First-principles data

Compound; Space group; System; lab value; Functional; Result
epsilon-bismuth trioxide; Pccn; (100)-plane biaxial strain: +0.5%; unstrained Bi2O3 (Pccn): volume 17.62 Å³/atom (293 K, diffraction); CHGNet 0.3.0 (machine-learned potential); volume 17 Å³ per atom
indium sodium oxide (InNaO); P4/mmm; +2.4% biaxial strain in (001), no Poisson relaxation; -; PET-OMAD-S (machine-learned potential); "energy relative to the unstrained cell 5.623 meV/atom; mean in-plane stress, positive in tension 2.085 GPa"
Ge2SbGaTe5; P3m1; pressure: 4 GPa; -; rev-vdW-DF2; volume 26 Å³ per atom
Ti-Ag compound Ti2Ag; I4/mmm; pressure: 3 GPa; -; PBE+D2; "density of states within about 0.2 eV of the Fermi level 0.722 states/eV per atom; mean Fermi velocity 3.289 10⁵ m/s"